{"formula": "LiS2Sb", "sg": "C2/c", "xc": "r²SCAN+rVV10", "calculated E_gap [eV]": 0.32}
{"formula": "ordered RbZnAs0.5P0.5", "sg": "P-6m2", "case": "start: r²SCAN", "xc": "GW (G0W0@r²SCAN)", "calculated E_gap [eV]": 1.41}
{"formula": "Cl6Cs2Sb", "sg": "I4_1/amd", "xc": "DFT-HSE06", "calculated E_gap [eV]": 0.94}
{"formula": "Cl2GeY2", "sg": "P-3m1", "xc": "DFT-HSE06", "calculated E_gap [eV]": 0.44}
{"formula": "NaZnF3 (sodium zinc fluoride)", "sg": "R3c", "xc": "DFT-r2SCAN", "calculated E_gap [eV]": 4.61}
{"formula": "Ruddlesden-Popper Ba3S7Zr2", "sg": "I4/mmm", "xc": "DD-r²SCANH with spin-orbit coupling", "calculated E_gap [eV]": 1.54, "observed": "Ba3S7Zr2 (P42/mnm): band gap = 1.28 eV (single crystal, 295 K, photoluminescence peak)"}
{"formula": "CdSiO3 (cadmium metasilicate)", "sg": "R-3", "xc": "DFT-r2SCAN", "calculated E_gap [eV]": 3.09, "observed": "CdSiO3 (P21/c): band gap = 5.1 eV (powder, 10 K, synchrotron UV-VUV luminescence excitation edge)"}
{"formula": "SSe2Zr", "sg": "P2_1/m", "xc": "HSE06+D3", "calculated E_gap [eV]": 1.14}